DFT results

Calculations on CdTeMoO6 (No. 113) ((001) plane strained biaxially by -2.4%) with rev-vdW-DF2 yield a lattice constant a of 5.174 Å, a lattice constant c of 9.222 Å, a density of 5.812 g/cm³, a mean distance to the nearest neighbour of 1.877 Å, a shortest distance from Mo to its first shell of neighbours of 1.732 Å and a longest distance from Mo to its first shell of neighbours of 1.854 Å. Experiment gives unstrained CdTeMoO6 (tetragonal, P-421m) a density of 5.59 g/cm³ (directly measured density). Experiment gives unstrained CdTeMoO6 (P-421m) a = 5.284, c = 9.059 Å (powder X-ray diffraction).
With r²SCAN, we obtain for cesium metaniobate (No. 221) a lattice constant a of 4.123 Å, a density of 6.488 g/cm³ and a mean distance to the nearest neighbour of 2.232 Å.